First-principles data

## Dion–Jacobson layered perovskite RbSr2Ta3O10
HSE06 results
theoretical VBM–CBM gap: 3.60 eV

## NaAu(IO3)4 [P1]
HSE06 results
theoretical VBM–CBM gap: 3.60 eV
measured: band gap 2.6 eV

## Zn(IO3)(OH) [Cc]
HSE06 results
theoretical VBM–CBM gap: 4.97 eV

## ZrBrCl4 [C2]
HSE06 results
theoretical VBM–CBM gap: 2.91 eV

## Si2ON2 (disilicon dinitride oxide) [C2/c]
HSE06 results
theoretical VBM–CBM gap: 6.62 eV

## SnF2 (stannous fluoride) [P42/mnm]
HSE06 results
theoretical VBM–CBM gap: 3.51 eV

## NaPH2S4 [Fdd2]
DD-r²SCANH results
theoretical VBM–CBM gap: 4.52 eV

## HfZrSe3S3 [Pm]
HSE06 results
theoretical VBM–CBM gap: 1.26 eV